Relaxed structures from a DFT study of Si on O's site in LaAlO3 (R-3c)

They can include metastable forms and reference structures, such as a clean host or a free molecule. Learned potentials proposed many of the starting structures, and made any amorphous part.

A periodic cell (Al16La16O47Si, charge +2), relaxed in r2SCAN with forces of up to 0.21 eV/Å left:
80
Lattice="-5.3688 3.0997 8.7405 -5.3688 -3.0997 -8.7405 0 -6.1993 8.7405" pbc="T T T"
La -5.587 -3.061 -5.384
O -5.174 -4.603 -3.408
O -4.073 -2.152 -3.257
O -6.761 -2.378 -3.229
Al -5.365 -3.101 -2.186
O -6.651 -4.091 -1.21
La -5.382 -6.195 -1.114
O -3.983 -3.747 -1.125
La -8.057 -1.543 -1.107
La -2.647 -1.525 -1.102
O -5.577 -1.573 -0.937
Al -2.678 -4.537 -0.061
Al -5.368 -9.244 0.052
O -7.815 -3.092 0.88
O -2.595 -2.997 0.997
O -5.204 -7.707 1.103
O -6.724 -5.525 1.079
O -4.021 -5.278 1.088
La -5.282 -3.15 1.085
O -1.432 -0.594 1.126
O -4.17 -0.802 1.181
O -9.457 -0.882 1.37
O -6.997 -0.409 1.419
Al -5.337 -6.199 2.196
Al -2.69 -1.551 2.184
Al -8.013 -2.13 2.281
Si -8.327 -0.018 2.511
O -9.312 -2.846 3.212
O -6.569 -2.374 3.232
O -1.243 -2.29 3.211
O -6.713 -7.093 3.265
La -8.009 -4.883 3.34
O -5.506 -4.688 3.295
La -2.681 -4.624 3.301
O -3.934 -2.477 3.262
La -5.285 -0.009 3.329
O -4.009 -6.698 3.416
O -2.761 -0.072 3.385
Al -2.709 -7.586 4.404
Al -5.351 -3.146 4.364
Al -2.713 1.522 4.42
O -5.261 -1.531 5.408
O -6.788 0.698 5.401
O -7.961 -6.2 5.451
La -5.368 -6.172 5.474
O -2.469 -6.125 5.461
O -9.489 -4 5.534
O -4.079 -3.96 5.49
O -6.759 -3.787 5.481
O -1.411 -3.672 5.529
La -8.051 -1.578 5.46
La -2.7 -1.573 5.493
O -4.079 0.89 5.536
Al -8.054 -4.655 6.536
Al -2.668 -4.641 6.573
Al -5.369 0 6.56
O -3.946 -5.602 7.606
O -6.654 -5.337 7.643
O -8.162 -3.02 7.577
La -5.341 -3.05 7.6
O -6.676 -0.837 7.579
O -3.996 -0.756 7.641
O -9.299 -5.561 7.698
O -1.256 -5.316 7.657
O -2.851 -3.164 7.725
O -5.44 1.53 7.763
Al -5.331 -6.131 8.725
Al -2.663 -1.59 8.726
La -7.97 -4.28 9.583
O -5.232 -4.54 9.716
La -2.686 -4.632 9.815
O -6.698 -2.247 9.81
La -5.415 -0.051 9.844
O -4.028 -2.167 9.95
Al -5.365 -3.108 10.945
O -6.709 -4.077 11.916
O -4.013 -3.898 12.03
O -5.587 -1.702 12.166
Al -5.369 -0.063 13.117
La -5.359 -3.09 14.25

A periodic cell (Al40La40O119Si, charge -2), relaxed in r2SCAN:
200
Lattice="-2.6844 -4.6495 13.1107 8.0532 7.7492 8.7405 -13.4219 1.5498 4.3702" pbc="T T T"
O -2.871 -0.006 3.266
La -0.134 -0.003 3.272
O -1.316 2.232 3.265
O 1.355 2.709 3.434
Al -8.054 1.509 4.337
Al -2.709 1.557 4.37
O -9.429 0.69 5.257
O -6.765 0.639 5.448
O -1.428 0.664 5.466
O -4.103 0.895 5.452
O -7.971 3.057 5.495
La -5.39 3.086 5.465
O -2.57 3.103 5.466
La -0.031 3.14 5.475
O 2.871 3.229 5.529
O 1.245 1.131 5.691
Al -5.359 -0.004 6.549
Al 0.006 0.033 6.565
Al 2.683 4.685 6.572
O -1.261 -0.938 7.606
O -3.937 -0.654 7.634
Si -10.878 1.538 7.646
La -8.075 1.543 7.636
O -5.454 1.542 7.644
La -2.704 1.552 7.649
O 1.394 3.744 7.647
O -6.618 3.989 7.625
La 5.372 6.189 7.633
O -6.607 -0.912 7.652
O -3.952 3.752 7.654
O -1.288 4.009 7.658
O 4.101 4.004 7.678
O -0.242 1.516 7.752
O -9.279 3.987 7.768
Al -2.676 -1.551 8.727
Al -5.365 3.091 8.733
Al -0.014 3.097 8.751
Al -10.748 3.327 8.9
O -1.408 -2.461 9.801
O -4.092 -2.17 9.842
O -13.234 0.039 9.771
O -7.975 0.028 9.776
La -5.386 0.002 9.815
O -2.506 0.01 9.81
La 0.005 -0.002 9.825
O -4.099 2.191 9.834
O 1.269 2.199 9.844
O -6.765 2.44 9.836
La -8.041 4.641 9.832
O -5.231 4.642 9.82
La -2.697 4.647 9.818
O 0.171 4.648 9.81
La 2.684 4.639 9.829
O -1.41 6.825 9.792
O 3.952 6.834 9.815
O 1.283 7.073 9.79
O 6.627 7.084 9.814
La -10.716 -0.026 9.882
O -1.425 2.501 9.881
O -9.431 2.402 10.032
Al -5.358 -3.092 10.924
Al -2.685 1.548 10.924
Al -8.054 1.569 10.943
Al -5.379 6.199 10.9
Al 0.014 6.179 10.889
Al 5.352 6.179 10.912
O -0.069 7.74 11.918
O -5.598 7.781 11.904
O -3.95 -3.718 12.038
La -8.054 -1.558 12.008
O -5.537 -1.566 12.023
La -2.673 -1.562 12.018
La -13.41 -1.542 11.997
O -0.157 -1.519 11.96
O -9.306 0.624 12.038
O -3.951 0.616 11.993
O 1.419 0.644 12.005
O -12.008 0.885 12.027
O -6.632 0.861 11.985
O -1.272 0.916 12.028
La -10.722 3.111 12.041
La -5.386 3.092 12.015
O -2.872 3.075 12.025
La 0.012 3.09 12.009
O 2.54 3.087 12.02
O -6.641 5.296 12.012
O -1.264 5.254 11.956
O 4.085 5.288 12
O -3.971 5.536 11.985
O 1.425 5.53 11.996
La -2.667 7.727 11.977
La 2.675 7.738 12.005
O -10.88 -1.598 12.066
O -8.113 3.071 12.116
Al -10.734 -0.013 13.12
Al -5.365 -0.02 13.096
Al 0.006 0 13.098
Al -8.046 4.645 13.127
Al -2.687 4.597 13.072
Al 2.691 4.639 13.1
Al -5.359 9.262 13.084
O -4.118 8.17 13.964
O -2.497 6.066 14.099
O -7.907 -3.109 14.195
La -5.364 -3.105 14.191
O -2.499 -3.142 14.245
O -9.469 -0.916 14.211
O -4.088 -0.938 14.164
O -6.784 -0.655 14.203
O -1.41 -0.658 14.19
O -12.15 -0.644 14.2
O -10.58 1.543 14.207
La -8.047 1.546 14.208
O -5.222 1.532 14.184
La -2.688 1.535 14.204
O 0.175 1.534 14.198
La 2.698 1.54 14.199
O -1.39 3.699 14.172
O 3.969 3.746 14.191
O -6.777 3.756 14.235
O -9.463 4.001 14.226
O -4.109 3.972 14.208
O 1.292 3.984 14.195
La -5.389 6.149 14.182
O -7.916 6.19 14.201
La 0.014 6.188 14.178
O 2.839 6.19 14.194
La 5.374 6.195 14.204
Al -2.688 7.509 15.118
Al -13.418 -1.55 15.269
Al -8.059 -1.558 15.296
Al -2.678 -1.534 15.314
Al -10.735 3.093 15.301
Al -5.377 3.082 15.307
Al 0.024 3.076 15.282
O -4.008 6.569 16.214
O -1.219 6.842 16.239
O -2.926 0.07 16.325
O -14.696 -2.442 16.356
O -9.324 -2.448 16.4
O -11.996 -2.2 16.354
O -6.659 -2.204 16.388
La -10.739 -0.011 16.384
O -8.217 -0.018 16.384
La -5.381 -0.016 16.383
La 0.044 0.021 16.384
O -6.649 2.134 16.362
O -1.27 2.19 16.368
O -9.323 2.439 16.392
O 1.447 2.433 16.369
O -3.973 2.464 16.401
La -8.06 4.647 16.39
La -2.644 4.611 16.374
O -0.062 4.56 16.423
La 2.686 4.641 16.377
O 5.207 4.654 16.385
O -6.675 7.061 16.388
O -5.612 4.56 16.465
Al -8.053 1.53 17.472
Al -2.696 1.553 17.465
Al 2.711 1.562 17.466
Al -5.362 6.173 17.452
Al 0.007 6.166 17.45
La -13.399 -1.545 18.513
O -12.131 0.656 18.541
O -9.463 0.866 18.548
O -6.798 0.635 18.57
O -1.427 0.674 18.564
O -4.111 0.904 18.576
O 1.292 0.947 18.58
O -7.897 3.097 18.562
La -5.365 3.1 18.56
O -2.537 3.099 18.559
La 0.004 3.102 18.556
O 2.86 3.121 18.56
O -4.092 5.309 18.582
O 1.279 5.324 18.584
O -1.39 5.519 18.581
O -6.772 5.586 18.604
Al -10.735 0.018 19.674
Al -5.387 0.003 19.664
Al -2.679 4.635 19.661
Al -8.04 4.658 19.664
La -8.063 1.548 20.749
La -2.686 1.542 20.748
O -0.148 1.545 20.749
O -10.802 1.623 20.694
O -5.534 1.55 20.741
O -3.946 3.72 20.737
O 1.42 3.732 20.742
O -6.623 4.013 20.746
O -1.258 3.987 20.746
O -9.29 3.776 20.761
Al -5.367 3.093 21.826
Al 0.004 3.087 21.837
O -9.466 2.179 22.901
O -6.787 2.445 22.91
La -8.043 4.646 22.928
O -5.209 4.643 22.919
La -2.678 4.632 22.926

A periodic cell (Al40La40O119Si), relaxed in r2SCAN:
200
Lattice="-2.6844 -4.6495 13.1107 8.0532 7.7492 8.7405 -13.4219 1.5498 4.3702" pbc="T T T"
La -0.112 -0.02 3.236
La -5.358 -0.003 3.291
O -2.857 -0.012 3.308
O -1.305 2.211 3.258
O 1.389 2.668 3.389
Al -8.009 1.618 4.367
Al -2.696 1.559 4.383
O 1.332 0.93 5.449
La -2.69 -1.548 5.476
O -6.822 0.717 5.511
O -1.397 0.67 5.452
O -4.099 0.92 5.498
La -5.347 3.128 5.486
O -2.542 3.117 5.456
La 0.003 3.116 5.465
O 2.834 3.227 5.509
O -9.716 1.085 5.952
Al 0.026 -0.002 6.518
Al -5.368 0.01 6.574
Al -2.68 4.653 6.576
Al 2.673 4.687 6.593
Si -10.713 1.53 7.462
O -6.671 -0.893 7.633
O -1.276 -0.921 7.587
O -3.955 3.742 7.63
O 1.392 3.748 7.634
O -6.626 3.966 7.649
O -3.97 -0.676 7.657
O -5.447 1.53 7.707
La -2.676 1.55 7.655
O -0.136 1.534 7.657
La -7.941 1.629 7.72
O -9.278 3.981 7.719
O -1.288 3.982 7.669
O 4.08 3.982 7.672
O 2.504 6.186 7.722
La 5.353 6.209 7.654
Al -2.679 -1.542 8.74
Al 0.005 3.112 8.742
Al -5.33 3.118 8.761
Al -10.673 3.34 8.831
O -13.221 0.02 9.734
O -1.393 -2.422 9.819
La -5.375 0.006 9.847
O -2.512 0.032 9.797
La 0.006 0.01 9.817
O -7.988 0.069 9.753
O -4.063 2.244 9.849
O 1.275 2.233 9.837
O -5.222 4.689 9.799
La -2.682 4.657 9.84
O 0.176 4.701 9.793
La 2.673 4.652 9.847
O -4.074 -2.156 9.893
La -10.692 -0.043 9.865
O -6.726 2.469 9.894
O -1.392 2.483 9.871
La -8.034 4.682 9.853
O -1.398 6.898 9.862
O 3.936 6.881 9.852
O 6.604 7.113 9.85
O -9.396 2.445 9.992
O 1.262 7.176 9.951
Al -5.369 -3.082 10.944
Al -2.682 1.559 10.93
Al 2.672 1.562 10.929
Al -5.383 6.209 10.918
Al 5.333 6.193 10.931
Al -8.056 1.58 10.955
Al -0.024 6.205 10.96
O -1.295 5.206 11.922
La -13.421 -1.542 12.011
La -8.055 -1.548 12.037
La -2.707 -1.542 12.014
O -0.164 -1.512 11.998
O -9.344 0.632 11.992
O -3.978 0.616 11.971
O 1.388 0.662 11.975
O -6.662 0.837 12.003
O -12.024 0.865 12.014
O -1.292 0.91 12.027
La -10.725 3.11 12.025
La -5.378 3.094 12.03
La 0.002 3.107 12.014
O -6.675 5.288 11.991
O 4.051 5.305 12.001
O -4.004 5.511 12.014
O 1.375 5.547 12.048
O -5.593 7.764 11.972
La -2.754 7.752 12.008
O -3.979 -3.742 12.051
O -10.892 -1.592 12.092
O -5.534 -1.577 12.081
O -8.142 3.056 12.144
O -2.867 3.06 12.076
O 2.525 3.097 12.051
O -0.274 7.73 12.213
Al -10.736 0.001 13.122
Al -5.372 -0.001 13.118
Al -0.003 0.057 13.094
Al -8.076 4.645 13.13
Al -2.688 4.617 13.09
Al 2.674 4.662 13.122
Al -5.385 9.273 13.114
O -2.436 6.183 14.001
O -4.18 8.179 14.079
La -10.753 -3.083 14.203
O -7.882 -3.054 14.172
La -5.37 -3.082 14.208
O -2.516 -3.111 14.237
O -9.444 -0.862 14.213
O -4.074 -0.882 14.19
O -1.399 -0.628 14.212
O -10.595 1.575 14.177
La -8.055 1.557 14.217
O -5.214 1.584 14.155
La -2.696 1.551 14.216
O 0.154 1.587 14.18
La 2.694 1.567 14.221
O -6.773 3.8 14.24
O -1.388 3.771 14.217
O 3.971 3.794 14.209
O -9.469 4.016 14.248
O 1.296 4.018 14.25
La -5.477 6.124 14.165
O -7.955 6.22 14.182
La 0.025 6.172 14.245
O 2.815 6.239 14.19
O -12.119 -0.636 14.263
O -6.761 -0.613 14.267
O -4.084 4.022 14.279
Al -2.85 7.341 15.232
Al -13.43 -1.536 15.293
Al -8.056 -1.544 15.308
Al -2.688 -1.519 15.326
Al -5.393 3.088 15.327
Al 0.016 3.093 15.306
O -4.079 6.47 16.202
O -9.352 -2.491 16.339
O -6.687 2.106 16.326
O -1.356 6.759 16.322
O -14.725 -2.435 16.377
O -6.671 -2.219 16.411
La -10.735 0.043 16.386
La -5.376 -0.004 16.401
O -2.905 0.037 16.39
La 0.035 0.062 16.403
O -1.303 2.194 16.366
O -9.358 2.418 16.401
O -4.008 2.413 16.426
O 1.417 2.407 16.385
La -2.646 4.528 16.437
La -8.088 4.647 16.41
O 5.204 4.646 16.433
La 2.679 4.654 16.408
O -6.697 7.041 16.392
O -12.055 -2.226 16.463
O -8.244 -0.048 16.456
O -5.66 4.513 16.531
O -0.06 4.551 16.488
Al -8.057 1.546 17.488
Al -2.701 1.538 17.501
Al 2.703 1.576 17.485
Al -5.391 6.142 17.475
Al -0.012 6.175 17.484
La -13.453 -1.349 18.489
O -12.109 0.738 18.546
O -7.895 3.137 18.542
O 2.84 3.152 18.549
O -10.596 -1.5 18.555
O -6.764 0.683 18.587
O -1.407 0.699 18.584
O -9.431 0.929 18.619
O -4.083 0.91 18.634
O 1.295 0.959 18.632
La -5.379 3.092 18.595
O -2.536 3.114 18.565
La 0.008 3.115 18.601
O -4.078 5.316 18.593
O 1.301 5.382 18.605
O -1.362 5.526 18.67
O -6.769 5.605 18.657
Al -10.713 0.054 19.68
Al -2.69 4.636 19.696
Al -8.05 4.671 19.683
O -3.977 3.728 20.747
O 1.384 3.731 20.727
O -9.318 3.78 20.746
O -5.521 1.532 20.815
La -2.7 1.55 20.779
O -10.812 1.608 20.761
La -8.057 1.572 20.773
O -6.652 3.984 20.776
O -1.306 3.96 20.804
Al -5.369 3.109 21.866
Al -0.016 3.113 21.882
O -9.45 2.233 22.927
La -8.059 4.667 22.948
O -5.216 4.684 22.932
O -6.764 2.48 22.988

A periodic cell (Al40La40O119Si, charge +2), relaxed in r2SCAN:
200
Lattice="-2.6844 -4.6495 13.1107 8.0532 7.7492 8.7405 -13.4219 1.5498 4.3702" pbc="T T T"
La -0.043 0.028 3.238
O -1.303 2.208 3.25
O -2.819 -0.017 3.293
O 1.352 2.59 3.429
Al -7.993 1.607 4.342
Al -2.687 1.547 4.363
La -5.318 3.104 5.443
O -2.567 3.117 5.445
O 2.953 3.279 5.423
O -6.797 0.699 5.503
O -1.404 0.677 5.462
O -4.09 0.897 5.46
O 1.269 0.969 5.51
La -0.082 3.154 5.487
O -9.656 1.117 5.884
Al -5.314 -0.031 6.541
Al 0.007 -0.001 6.547
Al 2.69 4.689 6.584
Si -10.427 1.773 7.317
O -9.575 3.286 7.54
O -6.624 -0.903 7.638
O -1.266 -0.948 7.595
O -3.934 -0.715 7.615
La -2.685 1.543 7.648
O 1.406 3.699 7.586
O -3.988 3.764 7.614
O -6.709 3.883 7.638
La -7.77 1.454 7.72
O -5.373 1.504 7.695
O -0.161 1.515 7.691
O -1.295 3.971 7.651
O 4.092 3.981 7.674
O 2.495 6.166 7.733
La 5.371 6.2 7.654
Al -2.671 -1.565 8.72
Al 0.009 3.103 8.732
Al -5.332 3.107 8.752
Al -10.838 3.342 8.998
O -1.399 -2.431 9.808
O -13.22 0.045 9.761
O -7.98 0.041 9.757
O -2.53 0.03 9.781
La -0.001 0.002 9.813
O 1.288 2.231 9.843
La -2.674 4.647 9.826
La 2.695 4.65 9.838
O -5.254 4.678 9.777
O 0.191 4.699 9.758
O 3.957 6.872 9.847
O 6.64 7.113 9.844
O -4.073 -2.164 9.873
La -10.678 -0.018 9.857
La -5.337 -0.023 9.864
O -4.063 2.256 9.852
O -6.747 2.431 9.866
O -1.387 2.487 9.871
La -7.988 4.646 9.892
O -1.397 6.895 9.853
O 1.269 7.18 9.935
O -9.513 2.353 9.974
Al -8.063 1.557 10.95
Al -2.672 1.56 10.922
Al -5.368 6.196 10.914
Al -0.006 6.197 10.936
Al 5.374 6.197 10.924
O -1.269 5.202 11.916
O -3.964 -3.775 12.015
La -8.041 -1.558 12.026
La -2.73 -1.535 11.979
O -0.148 -1.507 11.952
O -9.319 0.62 12.005
O -3.969 0.617 11.967
O 1.413 0.649 11.995
O -6.647 0.836 11.99
O -12.002 0.876 12.007
O -1.282 0.888 12.007
La -5.358 3.084 12.027
La 0.012 3.097 11.996
O 2.554 3.081 12.048
O -6.654 5.284 11.989
O 4.1 5.289 12
O -3.975 5.487 11.976
O 1.404 5.526 12.017
O -5.523 7.729 12.017
La -2.734 7.739 11.954
La 2.717 7.733 12.006
O -10.868 -1.581 12.054
O -5.505 -1.587 12.068
O -2.841 3.046 12.075
La -10.724 3.091 12.105
O -8.15 3.064 12.094
O -0.256 7.716 12.201
Al -10.728 -0.007 13.105
Al -5.367 -0.003 13.113
Al 0.005 0.055 13.083
Al -8.053 4.646 13.127
Al -2.67 4.612 13.073
Al 2.706 4.643 13.105
Al -5.376 9.271 13.107
O -2.45 6.192 13.985
O -7.87 -3.059 14.145
O -5.207 1.586 14.149
La -10.74 -3.089 14.179
La -5.36 -3.091 14.193
O -2.538 -3.101 14.212
O -9.45 -0.871 14.217
O -4.073 -0.874 14.19
O -1.388 -0.654 14.207
O -12.122 -0.647 14.221
O -6.762 -0.611 14.248
O -10.589 1.57 14.178
La -8.034 1.556 14.209
La -2.686 1.553 14.196
O 0.135 1.573 14.162
La 2.69 1.569 14.192
O -6.755 3.794 14.219
O -1.373 3.788 14.217
O 3.979 3.772 14.208
O -9.448 4.004 14.237
O 1.314 3.989 14.229
La 0.069 6.13 14.196
O -7.907 6.218 14.181
La -5.427 6.155 14.18
O 2.821 6.215 14.164
La 5.391 6.194 14.193
O -4.111 8.276 14.177
O -4.062 4.032 14.25
Al -13.423 -1.549 15.233
Al -2.727 7.392 15.195
Al -8.044 -1.554 15.289
Al -2.696 -1.523 15.321
Al -10.728 3.105 15.308
Al -5.362 3.107 15.301
Al 0.023 3.08 15.292
O -9.328 -2.512 16.32
O -14.72 -2.442 16.349
La -10.714 0.027 16.342
O -6.656 2.161 16.334
O 1.42 2.331 16.35
O -3.942 6.754 16.335
O -1.279 6.812 16.258
O -12.042 -2.239 16.408
O -6.659 -2.226 16.389
O -8.221 -0.04 16.445
La -5.373 0.007 16.378
O -2.873 0.031 16.382
La -0.029 0.068 16.385
O -1.296 2.199 16.355
O -9.335 2.409 16.389
O -3.984 2.428 16.403
La -8.046 4.646 16.395
O -5.535 4.615 16.442
La -2.64 4.553 16.428
La 2.694 4.624 16.393
O 5.202 4.587 16.437
O -6.631 7.078 16.375
O -0.037 4.544 16.469
Al -2.695 1.548 17.488
Al 2.678 1.522 17.488
Al -8.041 1.558 17.481
Al -5.353 6.198 17.477
Al 0.009 6.15 17.471
La -13.528 -1.337 18.307
O -10.559 -1.494 18.486
O -7.872 3.141 18.513
O -2.541 3.12 18.542
O 2.857 3.152 18.494
O -12.122 0.686 18.579
O -6.761 0.686 18.57
O -1.403 0.692 18.576
O -4.081 0.899 18.608
O -9.425 0.958 18.641
La -5.363 3.107 18.571
La 0.009 3.107 18.596
O -4.076 5.325 18.583
O 1.298 5.367 18.606
O -1.38 5.538 18.61
O -6.756 5.595 18.618
O 1.296 1.004 18.668
Al -10.674 0.001 19.594
Al -5.378 0.014 19.673
Al -8.047 4.639 19.66
Al -2.679 4.643 19.672
Al 2.688 4.643 19.666
O -9.351 3.655 20.694
O -3.967 3.735 20.731
O 1.402 3.703 20.709
La -5.355 6.194 20.73
La -8.03 1.547 20.759
O -5.51 1.531 20.795
La -2.692 1.556 20.769
O -6.657 3.961 20.75
O -1.286 3.96 20.769
O -10.969 1.358 20.868
Al -5.366 3.103 21.839
Al -0.002 3.104 21.866
O -9.457 2.222 22.936
La -8.06 4.649 22.929
O -5.225 4.671 22.902
O -6.766 2.463 22.964

A periodic cell (Al40La40O119Si, charge +4), relaxed in r2SCAN:
200
Lattice="-2.6844 -4.6495 13.1107 8.0532 7.7492 8.7405 -13.4219 1.5498 4.3702" pbc="T T T"
O -2.792 0.006 3.245
La -0.068 -0.003 3.269
O -1.292 2.232 3.262
O 1.363 2.52 3.355
Al -2.664 1.542 4.359
Al -7.968 1.617 4.35
O -6.711 0.683 5.447
O -1.368 0.664 5.426
O -4.031 0.845 5.444
La -5.24 3.139 5.396
O 1.287 0.954 5.543
O -2.553 3.096 5.478
O 2.999 3.127 5.468
La -0.086 3.15 5.499
O -9.578 1.154 5.925
Al -5.251 -0.059 6.507
Al -0.01 0.005 6.564
Al 2.705 4.66 6.565
O -9.533 3.263 7.465
O -1.296 -0.917 7.594
O -6.663 -0.83 7.608
Si -10.064 1.542 7.65
La -7.481 1.558 7.638
O -5.261 1.556 7.637
O 1.407 3.721 7.589
O -3.957 3.819 7.635
La 5.368 6.211 7.644
O -3.956 -0.717 7.661
La -2.657 1.543 7.658
O -0.162 1.531 7.68
O -6.669 3.95 7.691
O -1.279 3.986 7.672
O 4.083 4.029 7.695
O -9.527 -0.176 7.829
Al -2.656 -1.568 8.727
Al 0.017 3.101 8.742
Al -7.97 -1.543 8.809
Al -5.249 3.16 8.783
Al -10.914 3.311 8.878
O -9.572 1.937 9.37
O -1.352 -2.437 9.785
O -13.259 0.014 9.795
O -2.513 0.007 9.819
La 0.003 -0.013 9.836
O -4.025 2.236 9.831
O 1.315 2.203 9.805
O -6.712 2.418 9.836
La -2.631 4.658 9.845
O 0.197 4.674 9.803
La 2.705 4.65 9.827
O 3.98 6.844 9.802
O -1.364 6.886 9.834
O 6.666 7.066 9.841
O -4.035 -2.209 9.874
O -7.758 -0.033 9.875
La -5.251 -0.033 9.886
O -1.359 2.467 9.88
La -7.952 4.692 9.863
O -5.182 4.663 9.853
O 1.294 7.153 9.912
La -10.835 -0.138 9.995
Al -7.977 1.484 10.932
Al -2.647 1.566 10.931
Al -5.344 6.208 10.925
Al 0.015 6.205 10.938
Al 5.373 6.187 10.912
O -9.368 0.675 11.915
O -8.294 3.099 11.857
La -2.697 7.748 11.931
O -10.89 -1.568 12.033
La -8.023 -1.566 12.039
O -5.53 -1.535 11.994
La -2.693 -1.548 12.001
O -0.147 -1.537 11.996
O -3.961 0.649 11.979
O 1.411 0.65 12.001
O -1.273 0.903 12.046
La -5.317 3.094 12.033
O -2.839 3.096 12.036
La 0.019 3.096 12.004
O 2.555 3.099 12.007
O -6.663 5.293 11.973
O -1.269 5.266 11.956
O 4.086 5.314 11.988
La 2.74 7.748 11.982
O -5.547 7.755 11.98
O -3.979 -3.738 12.062
O -12.05 0.866 12.063
O -6.647 0.934 12.095
La -10.768 3.093 12.103
O -3.959 5.567 12.072
O 1.402 5.553 12.05
O -0.229 7.749 12.169
Al -10.726 -0.005 13.126
Al -5.349 0.005 13.121
Al 0.019 0.021 13.103
Al -8.071 4.632 13.079
Al -2.648 4.639 13.104
Al 2.718 4.64 13.096
Al -5.386 9.278 13.092
O -9.393 -0.869 14.141
O -6.753 3.716 14.104
O -4.093 8.331 14.118
La -10.721 -3.089 14.183
O -7.847 -3.085 14.176
La -5.345 -3.102 14.192
O -2.528 -3.13 14.237
O -4.056 -0.912 14.154
O -1.373 -0.674 14.215
O -6.726 -0.641 14.245
O -10.574 1.543 14.196
La -8.04 1.543 14.213
O 0.178 1.533 14.227
O -5.147 1.55 14.209
La -2.662 1.551 14.184
La 2.7 1.563 14.186
O -1.365 3.725 14.158
O 4 3.749 14.168
O -9.431 3.956 14.196
O 1.32 3.981 14.224
La -5.464 6.142 14.161
O -7.899 6.168 14.209
O -2.36 6.175 14.183
La 0.115 6.157 14.16
O 2.85 6.174 14.198
La 5.409 6.178 14.187
O -12.077 -0.682 14.267
O -4.055 4.026 14.251
Al -2.861 7.533 15.149
Al -13.408 -1.552 15.277
Al -8.027 -1.55 15.277
Al -2.695 -1.531 15.303
Al -10.724 3.094 15.299
Al -5.364 3.091 15.287
Al 0.01 3.126 15.283
O -9.338 -2.474 16.29
O -14.73 -2.435 16.344
O -6.665 2.178 16.316
O -0.2 4.79 16.33
O -4.007 6.768 16.297
O -6.657 -2.211 16.417
La -10.713 0.015 16.364
O -8.212 -0.018 16.408
La -5.35 0.018 16.366
O -2.842 0.045 16.351
La -0.025 0.097 16.368
O -1.283 2.26 16.378
O -9.342 2.432 16.409
O -3.978 2.461 16.441
O 1.383 2.464 16.426
La -8.061 4.635 16.384
O -5.577 4.621 16.383
La -2.69 4.558 16.401
La 2.728 4.63 16.39
O 5.218 4.602 16.407
O -6.662 7.089 16.407
O -12.053 -2.233 16.488
Al -2.675 1.548 17.49
Al 2.688 1.538 17.483
Al -8.032 1.564 17.472
Al -5.383 6.172 17.458
La -13.517 -1.423 18.41
O -10.439 -1.52 18.53
O -1.363 0.63 18.523
O -6.722 0.684 18.539
O -7.853 3.116 18.54
O -4.058 5.3 18.536
O 1.341 5.257 18.507
O -12.107 0.613 18.559
O -9.4 0.949 18.633
O -4.044 0.873 18.605
O 1.308 0.939 18.624
La -5.358 3.093 18.569
O -2.504 3.091 18.586
La 0.019 3.095 18.595
O 2.902 3.093 18.559
O -6.737 5.553 18.617
O -1.371 5.568 18.572
Al -10.656 0.002 19.588
Al -5.351 0.023 19.679
Al -8.041 4.633 19.652
Al -2.672 4.622 19.672
Al 2.705 4.633 19.66
O -9.371 3.693 20.682
O 1.398 3.743 20.71
O -3.967 3.758 20.732
O -10.983 1.421 20.8
La -8.003 1.569 20.752
O -5.483 1.56 20.766
La -2.677 1.553 20.773
O -0.189 1.554 20.773
O -6.667 3.967 20.787
O -1.279 4.006 20.784
La -5.399 6.172 20.769
Al -5.346 3.102 21.842
Al 0.01 3.106 21.855
O -9.419 2.184 22.882
La -8.046 4.647 22.943
O -5.196 4.654 22.942
O -6.726 2.446 22.979
